Computed values

r²SCAN gives Fr2KBiH2F4 [I4/mmm] a unit cell dimension a of 6.847 Å, a lattice parameter c of 9.578 Å, a ρ_calc of 5.711 g/cm3 and a mean nearest-neighbor separation of 2.507 Å.
HSE06 predicts that Cd2SeTe [I-42d] (at 2 GPa) has a unit cell dimension a of 6.268 Å, a lattice parameter c of 12.52 Å, a ρ_calc of 5.826 g/cm3, a mean nearest-neighbor separation of 2.676 Å, a distance from tellurium to the closest atom in its first coordination shell of 2.794 Å and a first-shell Te bond distance (max.) of 2.794 Å.
r²SCAN predicts that cadmium zirconium oxide (Cd2Zr3O8) [C2/m] has a unit cell dimension a of 10.63 Å, a unit cell dimension b of 6.446 Å, a lattice parameter c of 5.535 Å, a ρ_calc of 5.642 g/cm3, a mean nearest-neighbor separation of 2.100 Å and a β angle of the conventional unit cell of 103.5 °.
r²SCAN gives palmierite-type Sr3V2O8 a unit cell dimension a of 5.609 Å, a lattice parameter c of 20.12 Å, a ρ_calc of 4.478 g/cm3, a mean nearest-neighbor separation of 1.883 Å, a distance from vanadium to the closest atom in its first coordination shell of 1.692 Å and a first-shell V bond distance (max.) of 1.712 Å. When it is measured, a = 5.62, c = 20.113 Å (powder, 295 K, X-ray diffraction).
HSE06 gives lead hafnium oxide (PbHfO3) [R3m] (-0.75% biaxial strain in the (0001) plane) a unit cell dimension a of 5.787 Å, a lattice parameter c of 7.288 Å, a ρ_calc of 10.22 g/cm3, a mean nearest-neighbor separation of 2.100 Å, a distance from lead to the closest atom in its first coordination shell of 2.436 Å and a first-shell Pb bond distance (max.) of 2.436 Å.
r2SCAN+D3(BJ) predicts that Bi3S3O2 [I4/mmm] has a unit cell dimension a of 3.933 Å, a lattice parameter c of 42.43 Å, a ρ_calc of 7.642 g/cm3, a mean nearest-neighbor separation of 2.401 Å, a distance from oxygen to the closest atom in its first coordination shell of 2.335 Å and a first-shell O bond distance (max.) of 2.336 Å. When it is measured, a = 3.967, c = 41.285 Å (diffraction).
PBEsol gives hafnium titanium oxide (HfTi3O8) [Pm] a unit cell dimension a of 6.031 Å, a unit cell dimension b of 3.788 Å, a lattice parameter c of 9.144 Å, a ρ_calc of 3.578 g/cm3, a mean nearest-neighbor separation of 1.853 Å and a β angle of the conventional unit cell of 90.78 °.
r²SCAN predicts that Ni5Al [Cmmm] (-4.5% uniaxial strain along [001]) has a unit cell dimension a of 3.588 Å, a unit cell dimension b of 10.71 Å, a lattice parameter c of 3.346 Å, a ρ_calc of 8.279 g/cm3, a mean nearest-neighbor separation of 2.432 Å and a distance from nickel to the closest atom in its first coordination shell of 2.423 Å.
r²SCAN gives AlBNP [Pmc21] a unit cell dimension a of 3.223 Å, a unit cell dimension b of 5.714 Å, a lattice parameter c of 5.019 Å, a ρ_calc of 2.974 g/cm3 and a mean nearest-neighbor separation of 1.778 Å.
r²SCAN predicts that strontium bismuth oxide (SrBi2O6) [P-31m] (at 9 GPa) has a unit cell dimension a of 5.505 Å, a lattice parameter c of 4.978 Å, a ρ_calc of 7.644 g/cm3, a mean nearest-neighbor separation of 2.125 Å, a distance from oxygen to the closest atom in its first coordination shell of 2.085 Å and a first-shell O bond distance (max.) of 2.085 Å. When SrBi2O6 (P-31m) at ambient pressure is measured, a = 5.541, c = 5.34 Å (diffraction).
r²SCAN predicts that IrSbP [P21/c] has a unit cell dimension a of 6.246 Å, a unit cell dimension b of 6.191 Å, a lattice parameter c of 6.264 Å, a ρ_calc of 10.23 g/cm3, a mean nearest-neighbor separation of 2.421 Å and a β angle of the conventional unit cell of 112.4 °.
r2SCAN+D3(BJ) predicts that TiMo3S6Te2 [P3m1] (+3% biaxial strain in the (0001) plane) has a unit cell dimension a of 3.394 Å, a lattice parameter c of 25.13 Å, a ρ_calc of 5.189 g/cm3, a mean nearest-neighbor separation of 2.493 Å, a distance from sulfur to the closest atom in its first coordination shell of 2.436 Å and a first-shell S bond distance (max.) of 2.461 Å.
r²SCAN predicts that BaSr3O4 [Pm-3m] (at 6 GPa) has a unit cell dimension a of 5.173 Å, a ρ_calc of 5.568 g/cm3, a mean nearest-neighbor separation of 2.587 Å, a distance from strontium to the closest atom in its first coordination shell of 2.587 Å, a first-shell Sr bond distance (max.) of 2.587 Å and a volumetric strain of -5.808 %.
r²SCAN gives Mg3N2 [R-3c] (-1% uniaxial strain along [0001]) a unit cell dimension a of 5.388 Å, a lattice parameter c of 14.11 Å, a ρ_calc of 2.835 g/cm3, a mean nearest-neighbor separation of 2.084 Å, a distance from magnesium to the closest atom in its first coordination shell of 2.084 Å and a first-shell Mg bond distance (max.) of 2.192 Å. Experimentally, unstrained Mg3N2 (body-centred cubic, Ia-3) has a density of 2.71 g/cm³.
r²SCAN gives PtAu intermetallic [R-3m] a unit cell dimension a of 2.828 Å, a lattice parameter c of 14.12 Å, a ρ_calc of 19.97 g/cm3, a mean nearest-neighbor separation of 2.828 Å and a smallest separation between any gold atom and another atom of 2.828 Å.
HSE06 gives Cs4BaSr3Bi4 intermetallic [I-42m] (-1.6% biaxial strain in the (001) plane) a unit cell dimension a of 8.174 Å, a lattice parameter c of 18.34 Å, a ρ_calc of 4.790 g/cm3, a mean nearest-neighbor separation of 3.578 Å, a distance from barium to the closest atom in its first coordination shell of 3.486 Å and a first-shell Ba bond distance (max.) of 3.486 Å.
HSE06 gives RaPbSO6 [P312] a unit cell dimension a of 5.197 Å, a lattice parameter c of 5.785 Å, a ρ_calc of 6.888 g/cm3 and a mean nearest-neighbor separation of 1.852 Å.
r²SCAN gives gallium aluminum antimonide (GaAl3Sb4) [Pmm2] a unit cell dimension a of 4.362 Å, a unit cell dimension b of 8.723 Å, a lattice parameter c of 6.165 Å, a ρ_calc of 4.515 g/cm3, a mean nearest-neighbor separation of 2.667 Å and an avg. distance from Al to its 4 NNs of 2.673 Å.
HSE06 gives indium aluminum arsenide (In5Al3As8) [Cm] a unit cell dimension a of 27.55 Å, a unit cell dimension b of 4.200 Å, a lattice parameter c of 7.281 Å, a ρ_calc of 4.964 g/cm3, a mean nearest-neighbor separation of 2.527 Å and a β angle of the conventional unit cell of 95.11 °.
r²SCAN predicts that lanthanum yttrium molybdenum nitride (LaYMo2N6) [Pm] (+1.2% uniaxial strain along [001]) has a unit cell dimension a of 5.667 Å, a unit cell dimension b of 3.758 Å, a lattice parameter c of 8.044 Å, a ρ_calc of 5.162 g/cm3, a mean nearest-neighbor separation of 1.962 Å and a distance from yttrium to the closest atom in its first coordination shell of 2.356 Å.
r²SCAN gives TiTaAl6 intermetallic [C2/m] a unit cell dimension a of 9.375 Å, a unit cell dimension b of 3.823 Å, a lattice parameter c of 7.650 Å, a ρ_calc of 5.185 g/cm3, a mean nearest-neighbor separation of 2.699 Å and a β angle of the conventional unit cell of 114.1 °.
r2SCAN+rVV10 predicts that TiWS2Te2 [P-6m2] (-1% uniaxial strain along [11-20]) has a unit cell dimension a of 3.436 Å, a lattice parameter c of 13.11 Å, a ρ_calc of 6.872 g/cm3, a mean nearest-neighbor separation of 2.587 Å, a distance from tellurium to the closest atom in its first coordination shell of 2.708 Å and a first-shell Te bond distance (max.) of 2.714 Å.
r²SCAN predicts that MgCa2F6 [P-31m] (-3% uniaxial strain along [0001]) has a unit cell dimension a of 5.673 Å, a lattice parameter c of 4.273 Å, a ρ_calc of 3.046 g/cm3, a mean nearest-neighbor separation of 2.081 Å, a distance from fluorine to the closest atom in its first coordination shell of 2.031 Å and a first-shell F bond distance (max.) of 2.253 Å.
r²SCAN predicts that lanthanum tin oxide (LaSnO) [P4/nmm] has a unit cell dimension a of 4.086 Å, a lattice parameter c of 8.427 Å, a ρ_calc of 6.459 g/cm3 and a mean nearest-neighbor separation of 2.625 Å.